DFT results

S3 Sb2 (Pnma, orthorhombic), ultrathin sheet, 1L nanosheet / PBE+D3(BJ) / E_vac − E_VBM: 5.41 eV
monoclinic KO3Cl (P21/m), (010) surface, 11.2 Å film / r2SCAN meta-GGA / E_vac − E_VBM: 7.03 eV
InAlAsSb (P3m1), (11-20) surface, 8.5 Å film / DFT-LDA / E_vac − E_VBM: 5.14 eV
zinc-blende AlN, (110) surface, slab thickness = 9.3 Å / r2SCAN meta-GGA / E_vac − E_VBM: 5.90 eV [experiment: AlN (P63mc): ionisation energy 9.5 eV (air-exposed epitaxial film, unchanged after sputter and anneal, synchrotron ARUPS)]
Cl4 H2 Mg3 (I4/mmm, tetragonal), (100) surface, slab thickness = 3.6 Å / PBE+D3 / E_vac − E_VBM: 7.29 eV
Mo1 Pt1 S3 Se1 (Pm, monoclinic), ultrathin sheet, layer count 3 / r2SCAN+rVV10 / E_vac − E_VBM: 5.74 eV
CdO, (10-10) film, about 12 Å thick, with Mg for the outermost Cd / r2SCAN meta-GGA / E_vac − E_VBM: 5.31 eV
Bi1 Sc1 Se1 Te2, neutral V_{Te} center (next to 1 Bi and 2 Sc) in a sheet, 20-atom host supercell / DFT (PBE) (remark: doubtful) / E_vac − E_VBM: 4.82 eV
Al4 As1 P1 Sb2 (Cm, monoclinic), (010) surface, slab thickness = 4.1 Å / DFT (PBEsol) / E_vac − E_VBM: 5.48 eV
tetragonal BiOBr, ultrathin sheet, 1L nanosheet / optB86b-vdW / E_vac − E_VBM: 7.40 eV [experiment: BiOBr (P4/nmm): ionisation energy 5.94 eV (as-prepared powder, UPS)]
Ga2SeS, sheet / WC / E_vac − E_VBM: 5.91 eV
Mg2 O3 Zn1 (P-3m1, trigonal), (10-10) surface, slab thickness = 5.2 Å / PBE+rVV10L / E_vac − E_VBM: 5.56 eV
Ca2 Cl1 N1 (P-3m1, trigonal), (11-20) surface, slab thickness = 3.6 Å / HSE06@PBE / E_vac − E_VBM: 3.45 eV
Ga2 N1 P1 (R3m, rhombohedral), (11-20) surface, slab thickness = 3.5 Å / r2SCAN meta-GGA / E_vac − E_VBM: 5.93 eV
wurtzite BN, (10-10) surface, slab thickness = 6.6 Å / HSE06 hybrid DFT / E_vac − E_VBM: 6.48 eV
Cl2 Pb1 (Fm-3m, cubic), (110) surface, slab thickness = 7.3 Å / DFT (PBEsol) / E_vac − E_VBM: 6.44 eV
S1 Sr1, film with its surfaces parallel to the (110) planes, approx. thickness 8 Å, Ca instead of the outermost Sr / SCAN / E_vac − E_VBM: 4.83 eV
zinc-blende GaSb (F-43m), (110) surface, 10.7 Å film / HSE06 hybrid DFT / E_vac − E_VBM: 4.86 eV [experiment: ionisation energy 4.91 eV ((110) face)]
wurtzite CdS (P6_3mc, hexagonal), (10-10) surface, slab thickness = 10.7 Å / HSE06@PBE / E_vac − E_VBM: 6.56 eV [experiment: CdS (P63mc): ionisation energy 7.26 eV (photoemission)]
diamond cubic Si, (110) surface, d_slab = 7.7 Å, hydrogen termination / DFT (PBEsol) / E_vac − E_VBM: 4.75 eV
Rb2 S3 (Cmc2_1, orthorhombic), (100) surface, slab thickness = 14.7 Å / DFT (PBEsol) / E_vac − E_VBM: 4.51 eV
wurtzite MgO (P6_3mc, hexagonal), (10-10) surface, slab thickness = 8.6 Å / DFT-LDA / E_vac − E_VBM: 5.77 eV [experiment: MgO (Fm-3m): ionisation energy 6.7 eV (MIES)]
C4 Ca1 Mg1 (Cm, monoclinic), (010) surface, slab thickness = 7.4 Å / HSE06@PBE / E_vac − E_VBM: 6.82 eV
ordered Sn0.25Si0.25Ge0.5 (P3m1, trigonal), (11-20) surface, d_slab = 8.2 Å, hydrogen termination / DFT (PBEsol) / E_vac − E_VBM: 4.69 eV
NaH (Fm-3m), (110) surface, 3.4 Å film / revPBE / E_vac − E_VBM: 4.19 eV
N2 Na3 O6 P1 (Imm2, orthorhombic), (010) surface, slab thickness = 10.5 Å / r2SCAN meta-GGA / E_vac − E_VBM: 5.60 eV
Bi1 Sb1 Te3 (P2_1/m, monoclinic), ultrathin sheet, 1L nanosheet / PBE+D3(BJ) / E_vac − E_VBM: 5.09 eV
zinc-blende InAs (F-43m), (110) surface, 17.2 Å film / DFT (PBEsol) / E_vac − E_VBM: 4.85 eV [experiment: ionisation energy 5.31 eV (single crystal, (110) face, 2.5e+15 carriers per cm³, 300 K, photoelectric emission)]
Cd1 Hg1 S3 Zn1 (P3m1, trigonal), (11-20) surface, slab thickness = 6.1 Å / DFT-LDA / E_vac − E_VBM: 5.99 eV
Mo1 S2 Se2 W1 (Pm, monoclinic), ultrathin sheet, layer count 2 / rev-vdW-DF2 (remark: doubtful) / E_vac − E_VBM: 6.02 eV
theta-Al2O3 (C2/m, monoclinic), (001) surface, slab thickness = 10.9 Å / DFT-LDA / E_vac − E_VBM: 6.98 eV
C2 Hf1 Si1 (P3m1, trigonal), (11-20) surface, slab thickness = 8.3 Å / DFT (PBE) / E_vac − E_VBM: 3.61 eV